Task: estimate the EV93 result for HfMoSe2Te2 [P-6m2].
Answer: density of electronic states g(E) within roughly 0.2 eV on either side of the Fermi level 0.377 states/eV per atom

Q: What does hybrid DFT (HSE06) give for Ti2Te [P6_3/mmc]?
A: The cell volume per atom is 19.7 Å3/atom.

Q: What does DFT (PBEsol) give for Cs2Na2OAt2 [I4/mmm]?
A: The formation energy is -1.27 eV/atom.

Q: What does DFT (r2SCAN) give for MgRh5 [R32] (at 3 GPa)?
A: The cell volume per atom is 13.8 Å3/atom.

Q: What does DFT (r2SCAN) give for ordered Sn1.5GeSi0.5N4 [R3m]?
A: The computed band gap is 1.14 eV.

Q: What does DFT (LDA) give for rhombohedral Sb [R-3m] (+1% biaxial strain in the (11-20) plane) (remark: without LO-TO splitting)?
A: The highest-frequency Γ mode without LO–TO splitting is 150 1/cm.
In experiments on unstrained Sb (R-3m), the highest zone-centre phonon is 150.8 cm⁻¹ (single crystal, 290 K, femtosecond pump-probe reflectivity).

Task: estimate the PET-OMat-S (machine-learned potential) result for Ca2RhAuN [P4/mmm].
Answer: bulk modulus B0 80 GPa

Q: What does DFT (PBEsol) give for Fe4Al3 [I4/mmm] (uniaxial [001] strain of +3%)?
A: The frequency of the lowest Γ-point optical mode (negative values denote imaginary frequencies) is 123.0 1/cm.

Q: What does DFT (PBEsol) give for ordered TlInBr2.5Cl0.5 [P1]?
A: The mean nearest-neighbour (NN) separation for bromine is 2.696 angstrom.

Q: What does DFT (PBEsol) give for Sc3SiC [Pm-3m]?
A: The cell volume per atom is 16.9 Å3/atom.

Q: What does r2SCAN+D3(BJ) give for Zr3S4Te2 [P3m1] (-3% isotropic strain within the (0001) plane)?
A: The cell volume per atom is 24.2 Å3/atom.

Q: What does DFT (r2SCAN) give for Ca3Zn3BiAs2H3 [R3]?
A: The static εr is 20.3.

Q: What does DFT (r2SCAN) give for Nb3Te [Pm-3n]?
A: The formation energy is -0.23 eV/atom.

Task: estimate the GW (G0W0@HSE06) result for AgAlSe2 [P42/m].
Answer: computed min. direct gap 4.560 eV
As measured, AgAlSe2 (chalcopyrite, I-42d) has a band gap of 2.55 eV.

Q: What does DFT (r2SCAN) give for Sr2AgAuO4 [C2/m] (remark: without LO-TO splitting)?
A: The highest-frequency Γ mode without LO–TO splitting is 554 1/cm.

Q: What does HISS give for Ni2In [Fd-3m]?
A: The frequency of the lowest Γ-point optical mode (negative values denote imaginary frequencies) is 72.04 1/cm.

Q: What does DFT (PBEsol) give for CsCuCdS2 [Cmme]?
A: The cell volume per atom is 26.1 Å3/atom.

Task: estimate the HSE12s result for NaLaTi2O6 [R3] (remark: doubtful).
Answer: frequency of the lowest Γ-point optical mode (negative values denote imaginary frequencies) 28.46 1/cm

Q: What does hybrid DFT (HSE06) give for AlZn2SbSO5 [P1] (constrained to the ScZn2SbSO5 lattice)?
A: The computed band gap is 1.74 eV.

Q: What does DFT (PBEsol) give for Cs4Au2BiSb [Amm2]?
A: The bulk modulus B0 is 13 GPa.

Task: estimate the OFR2 result for ordered CuIn0.5Ga0.5Te2 [I-42m].
Answer: cell volume per atom 28.0 Å3/atom

Task: estimate the DD-r2SCANH result for Cs2AuCl [Cmcm] (+2.4% isotropic strain within the (001) plane).
Answer: computed min. direct gap 1.711 eV

Task: estimate the G0W0+BSE result for CsHO [Cmc2_1] (+1.5% isotropic strain within the (001) plane).
Answer: Eb (lowest direct exciton) 0.690 eV and n_BSE(589 nm) 1.768

Q: What does AFQMC give for AlSiTe [R-3m]?
A: The cohesive energy is 3.907 eV/atom.

Task: estimate the DFT (r2SCAN) result for Mg3HgO4 [C2/m].
Answer: ⟨dNN⟩ (Hg site, 6-fold coordination) 2.368 angstrom

Task: estimate the PET-OMAD-S (machine-learned potential) result for BeCu4S4Te [R3m].
Answer: frequency of the lowest Γ-point optical mode (negative values denote imaginary frequencies) 38.28 1/cm

Q: What does r2SCAN+rVV10+SOC give for germanous oxide [P6_3mc]?
A: The computed min. direct gap is 2.268 eV.

Q: What does hybrid DFT (HSE06) give for Sr2Cu2InSi [P4mm]?
A: The density of electronic states g(E) within roughly 0.2 eV on either side of the Fermi level is 0.358 states/eV per atom.

Q: What does DFT (r2SCAN) give for In2GaAsSb2 [Cm]?
A: The formation energy is 0.00 eV/atom.

Task: estimate the DFT (LDA) result for 3R-molybdenum(IV) telluride (at 3 GPa).
Answer: cell volume per atom 22.8 Å3/atom
In experiments on MoTe2 (P63/mmc) at ambient pressure, the volume is 24.96 Å³/atom (diffraction).

Q: What does DFT (PBEsol) give for Ir3ZnGa2 [P4/mmm]?
A: The C33 is 364.6 GPa, the C44 is 106.2 GPa, the intraband plasma frequency ωp (isotropic average) is 5.814 eV, the free-carrier plasma energy in the ab plane is 5.974 eV, the unscreened plasma frequency along c is 5.478 eV and the direction-averaged ρλ is 14.66 10⁻¹⁶ Ω m².

Task: estimate the PET-OMAD-S (machine-learned potential) result for Zn6S5Se [R3m].
Answer: cell volume per atom 19.7 Å3/atom